PBEsol gives chalcopyrite copper gallium ditelluride a volume of 26.8 Å³/atom.
SCAN gives ordered AlAs0.5Sb0.5 [P-4m2] a volume of 26.0 Å³/atom.
r2SCAN predicts that GaInTiY [F-43m] (remark: not the ground state) has a volume of 21.4 Å³/atom.
MACE-MPA-0 (machine-learned potential) gives MnNbTa [Ima2] a volume of 16.2 Å³/atom.
MS0 predicts that molybdenum(IV) selenide (MoSe2) [Pnnm] has a volume of 19.0 Å³/atom.
Experimentally, Ba (Im-3m) has a volume of 62.50 Å³/atom (5 K, diffraction). r2SCAN predicts that bcc barium metal has a volume of 64.9 Å³/atom.
HISS gives HgPb4Se2Te3 [R3m] a volume of 31.6 Å³/atom.
rVV10 predicts that Kr [P63/mmc] (at 3 GPa) has a volume of 33.1 Å³/atom.
B3PW91 predicts that SnHgCuAgS4 [I-4] has a volume of 23.2 Å³/atom.
r2SCAN gives Pd3W [I4/mmm] (uniaxially strained by -1% along [110]) a volume of 14.7 Å³/atom.
r2SCAN predicts that ordered Ga0.2Al0.8N [I4/m] (uniaxially strained by +0.5% along [001]) has a volume of 8.5 Å³/atom.
r2SCAN gives Zn4Cu6VTa [I4/mmm] (at p = 15 GPa) a volume of 11.8 Å³/atom.
PBEsol predicts that MgNbTi [Imm2] has a volume of 18.0 Å³/atom.
PBEsol predicts that RbCsTe [P4/nmm] has a volume of 53.3 Å³/atom.
PBEsol predicts that ZnAg2GeSeTe3 [Cm] has a volume of 28.3 Å³/atom.
TPSS predicts that PdNiCuSi [I-4m2] has a volume of 12.1 Å³/atom.
PET-OMAD-S (machine-learned potential) gives GaAlPdRu [Pmmm] a volume of 13.5 Å³/atom.
PBEsol predicts that Ni2HfSi2 [Fmmm] has a volume of 13.2 Å³/atom.
Experiment gives Sc2Si2O7 (C2/m) at ambient pressure a volume of 11.47 Å³/atom (diffraction). r2SCAN gives pyrochlore scandium pyrosilicate [Fd-3m] (at p = 8 GPa) a volume of 8.8 Å³/atom.
LDA predicts that Co4SbAs3S4 [P1] has a volume of 14.2 Å³/atom.
PET-OMat-S (machine-learned potential) predicts that PtNbSi2 [P4/nmm] has a volume of 15.6 Å³/atom.
As measured, unstrained CuInS2 (I-42d) has a volume of 21.22 Å³/atom (diffraction). r2SCAN predicts that chalcopyrite copper indium disulfide [I-42d] (biaxial ε∥ = -1%, (100) plane) has a volume of 21.1 Å³/atom.
When ZnTe (F-43m) at ambient pressure is measured, the volume is 28.22 Å³/atom (diffraction). LDA predicts that zinc telluride (ZnTe) [P6_3mc] (at p = 4 GPa) has a volume of 25.1 Å³/atom.
LDA gives PbFe3 [P6_3/mmc] a volume of 13.6 Å³/atom.